Simulation summary

YAuLi (Cm)
functional: r²SCAN
atomic volume: 20.6 Å3/atom

tetragonal TaIn3 (I4/mmm)
functional: BEEF-vdW
atomic volume: 21.6 Å3/atom

orthorhombic TaRuIrRh (Pmmm)
functional: SCAN+rVV10
atomic volume: 14.2 Å3/atom

trigonal PtTeSe (P3m1)
functional: r²SCAN
atomic volume: 23.7 Å3/atom

tetragonal Zr4CdAg (P4/mmm)
functional: MACE-MPA-0 (machine-learned potential)
atomic volume: 22.0 Å3/atom

tetragonal BaRuAs (P4/nmm), +1% biaxial strain in the (001) plane
functional: PET-OMat-S (machine-learned potential)
atomic volume: 30.0 Å3/atom

tetragonal Hf3SnO8 (I-42m)
functional: r²SCAN
atomic volume: 11.2 Å3/atom

cubic RhIn2 (Fm-3m)
functional: r2SCAN-L
atomic volume: 21.5 Å3/atom

monoclinic Pt2Cu3 (C2/m)
functional: HSE
atomic volume: 13.4 Å3/atom

rhombohedral CdAl4P4Se (R3m)
functional: GGA-PBEsol
atomic volume: 21.7 Å3/atom

orthorhombic RhPtZnIn (Pmmm)
functional: HSE
atomic volume: 15.4 Å3/atom

hexagonal Hf6NiGe2 (P-62m)
functional: HSE12s
atomic volume: 19.1 Å3/atom

tetragonal GaBP2 (P-4m2), -0.5% uniaxial strain along [001]
functional: r²SCAN
atomic volume: 15.6 Å3/atom

orthorhombic NbRu (Cmmm)
functional: HSE
atomic volume: 15.5 Å3/atom
measured: NbRu (P4/mmm): volume = 15.88 Å³/atom (diffraction)

hexagonal TiWRuC (P-6m2)
functional: OFR2
atomic volume: 12.6 Å3/atom

tetragonal ZrNbAs (I4/mmm)
functional: r²SCAN
atomic volume: 18.5 Å3/atom

orthorhombic Sr2CaMgO4 (Cmmm)
functional: rigid-ion Morse (force field)
atomic volume: 14.7 Å3/atom

Al5PAs4 (I-4)
functional: PET-OMAD-S (machine-learned potential)
atomic volume: 22.4 Å3/atom

orthorhombic Na3TaSe2Po2 (Fmm2)
functional: GGA-PBEsol
atomic volume: 29.5 Å3/atom

monoclinic AuSnAs (C2)
functional: GGA-PBEsol
atomic volume: 24.1 Å3/atom

La3FeSb (P4mm)
functional: N12
atomic volume: 27.4 Å3/atom

tetragonal MgSc2Zr (P4mm)
functional: PET-MAD-S 1.6 (machine-learned potential)
atomic volume: 23.9 Å3/atom

AgZnVSO3 (P1)
functional: PBEsol+U
atomic volume: 16.2 Å3/atom

rhombohedral CsIrSe2 (R-3m)
functional: r²SCAN
atomic volume: 25.5 Å3/atom

cubic RuCuAl2 (Fm-3m)
functional: optB88-vdW
atomic volume: 13.6 Å3/atom

CuHg2GaTe3S (P1)
functional: HSE
atomic volume: 28.7 Å3/atom

cubic Ra2LaAsO6 (Fm-3m)
functional: PET-MAD-S 1.6 (machine-learned potential)
atomic volume: 15.4 Å3/atom

tetragonal Ca5Mg (P4/mmm)
functional: GGA-PBEsol
atomic volume: 37.4 Å3/atom

GaY4N5 (Imm2)
functional: GGA-PBEsol
atomic volume: 16.4 Å3/atom

ScZnGaAl (Pmmm)
functional: AM05
atomic volume: 16.3 Å3/atom

TiMoSi (P4/nmm)
functional: PET-OMat-S (machine-learned potential)
atomic volume: 15.6 Å3/atom

orthorhombic Ti4Bi2Sb5As (Amm2)
functional: HSEsol
atomic volume: 20.7 Å3/atom